monoclinic YSc3O6 (yttrium scandium oxide) (space group P21/m) by HSE => phonon thermal conductivity in the direction of highest conductivity at 300 K from HSE06 Boltzmann transport calculations 8.74 W/(m K)
Al2Se3 (space group Cc) by HSE => highest zone-centre vibrational wavenumber from HSE06, excluding the LO shift 427 cm-1, HSE06-calculated scattering efficiency S of the strongest Raman band in the 150–450 cm⁻¹ region 896.7 10⁻⁹ per cm and steradian, total Raman scattering efficiency in the 150–450 cm⁻¹ range (HSE06, LO modes excluded) 1044.5 10⁻⁹ per cm and steradian, area of the most intense Raman band in the 150–450 cm⁻¹ range as a percentage of the full-spectrum area (HSE06) 48 %, dominant Raman peak position (HSE06, 150–450 cm⁻¹ window) 153 cm-1
monoclinic As2BaCd2O8 (space group P21/c), temperature: 300 by Boltzmann equation in PET-MAD, on a structure that the potential relaxed and DFT didn't => phonon ⟨Γ/ω⟩ at 300 K (MLIP, BTE) 9.49 %
monoclinic GeSe6Si2 (space group C2/c) by phonons at Γ and the response to a field (r2SCAN+rVV10) => static dielectric constant εs (AMSET input) 9.3, effective phonon energy for polar optical scattering 28 meV
MnIBr3 (space group P2/c) by r2SCAN+U+rVV10 => average volume per atom 38.5 Å³/atom
CeU3O8 (space group Cmmm) by HSE (remark: the magnetic order is undecided) => net spin moment 0.50 μB per atom
rhombohedral Ti3Ru4Si (titanium ruthenium silicide) (space group R-3m), (10-11) slab by r²SCAN => vacuum work function 4.08 eV
AgBe2GaSe4 (space group I-42m) by r²SCAN => density 5.11 g/cm3, formation energy ΔEcp relative to the most competing phases 63 meV/atom, atomisation energy per atom 3.60 eV/atom
hexagonal intermetallic ScHfSn (space group P63/mmc) by r2SCAN, for the best-conducting or the mean polarisation (remark: above a zero of ε1 at 1.54 eV that is too damped to count) => lowest plasmon resonance energy (max-conductivity or avg. polarization) 16.01 eV
orthorhombic intermetallic Cu6Ag (space group Immm), (0 0 1) slab by r²SCAN => surface energy per unit area 1.35 J/m2
Ga2AlN3 (space group Imm2) by HSE => calculated minimum direct energy gap 3.77 eV, calculated Eg (with SOC) 3.77 eV, density 5.23 g/cm3, formation energy ΔEcp relative to the most competing phases 15 meV/atom [measured: Ga2AlN3 (alloy, P63mc): band gap = 4.09 eV (film, photoluminescence peak)]
monoclinic Al4As4CdSe (space group Cm), temperature: 300 by r2SCAN+rVV10 => max. principal κL (300 K, BTE, r2SCAN) 14.13 W/(m K), r2SCAN-BTE orientationally averaged lattice thermal conductivity at 300 K in the isotopically pure limit 11.01 W/(m K), proportion of heat-carrying phonon scattering due to four-phonon interactions in an r2SCAN BTE calculation at 300 K 13.0 %, phonon MFP at 50% of cumulative κL at 300 K from the Boltzmann transport equation with r2SCAN 136.6 nm, r2SCAN phonon thermal conductivity in the a direction at 300 K from Boltzmann transport theory 9.33 W/(m K), r2SCAN lattice thermal conductivity κL in the b direction at 300 K from the phonon Boltzmann equation 14.13 W/(m K)
tetragonal intermetallic ZrNbTc (space group I4mm) by GGA-PBEsol => line resistivity at 8 nm linewidth and 300 K (square cross-section) 16.9 micro-ohm cm
hexagonal La2O2S, temperature: 300 by GGA-PBEsol => PBEsol phonon thermal conductivity in the c direction at 300 K from the Boltzmann transport equation 8.74 W/(m K) [measured: thermal conductivity = 5 W/(m K) (hexagonal, single crystal)]
trigonal Sc4C (scandium carbide) (space group P-3m1) by r²SCAN => density 3.03 g/cm3, formation energy ΔEcp relative to the most competing phases 87 meV/atom, atomisation energy per atom 5.00 eV/atom, DOS at the Fermi level 0.59 per eV per atom
half-Heusler PdSbY by r²SCAN => bulk elastic modulus 96 GPa
rhombohedral intermetallic Sc2Mg3Ag3 (space group R3m) by r2SCAN, with independent particles => film k at 365 nm 2.00, refractive index n of the film at 365 nm 1.91
orthorhombic TiMo3Mn2B4 (titanium molybdenum manganese boride) (space group Amm2) by r²SCAN => modulus of rigidity (G) 185 GPa, tensile modulus 445 GPa
tetragonal Ba2CuOsO6 (barium copper osmium oxide) (space group I4/mmm) by r²SCAN => average volume per atom 13.3 Å³/atom
orthorhombic GdTe3 (gadolinium telluride) (space group Cmcm) by r2SCAN+rVV10 => average volume per atom 30.3 Å³/atom
orthorhombic LiHgCl3 (lithium mercury chloride) (space group Pnma) by the Bethe-Salpeter equation (on r2SCAN's bands) => BSE-calculated electron–hole binding energy of the lowest-lying spin-singlet exciton 1.121 eV, exciton singlet–triplet splitting 349.0 meV, first bright exciton's oscillator strength in its most strongly absorbed polarisation 0.6 per nm³, total oscillator strength of the lowest bright exciton 0.19 per nm³, E(first non-dark singlet) − E(S1) 6 meV, energy of the first bright exciton relative to the lowest singlet exciton 6 meV
stannite-type CuInS4Zn2 by HSE06, with r2SCAN's spin-orbit correction => calculated photodiode band gap 2.03 eV
Ca4Al6O13 (space group I-43m) by Boltzmann equation in r2SCAN => mean relative phonon linewidth at 300 K (r2SCAN) 1.4 %
hexagonal LuRu6P4 (lutetium ruthenium phosphide) (space group P-6m2), (11-21) slab by r²SCAN => surface energy per unit area 2.12 J/m2